{"compound": "Ba3Rh(CN)3", "space_group": "P63/m, No. 176", "method": "HSE06", "calculated band gap [eV]": 1.0}
{"compound": "LuTa7O19", "space_group": "P-6c2", "method": "DD-r2SCANH with spin-orbit coupling", "calculated band gap [eV]": 5.3}
{"compound": "α-strontium metatantalate", "method": "G0W0 with spin-orbit coupling", "calculated band gap [eV]": 5.3, "measured": "band gap = 4.4 eV (powder, diffuse-reflection absorption spectroscopy)"}
{"compound": "InAl7N8", "space_group": "Cm, No. 8", "method": "r2SCAN", "calculated band gap [eV]": 3.8}
{"compound": "HgAl4As4S", "space_group": "R3m, No. 160", "method": "HSE06", "calculated band gap [eV]": 2.0}
{"compound": "Dion–Jacobson CsBa2Ta3O10", "method": "r2SCANh", "calculated band gap [eV]": 3.3}
{"compound": "CsMgVF6", "space_group": "Imma, No. 74", "method": "r2SCAN+U", "calculated band gap [eV]": 1.9}
{"compound": "Sr3Nb2O7", "space_group": "I4/mmm, No. 139", "method": "HSE06", "calculated band gap [eV]": 0.0}
{"compound": "K3Cu3As2", "space_group": "R-3m", "method": "r2SCAN", "calculated band gap [eV]": 1.4}
{"compound": "RbAu4Pb4", "space_group": "P42/nmc, No. 137", "method": "r2SCAN+rVV10", "calculated band gap [eV]": 0.0}
{"compound": "chalcopyrite LiInTe2", "space_group": "I-42d", "method": "HSE06", "calculated band gap [eV]": 2.3, "measured": "band gap = 1.5 eV (tetragonal, direct)"}
{"compound": "TaNbO4", "space_group": "C2/m, No. 12", "method": "HSE06", "calculated band gap [eV]": 0.9}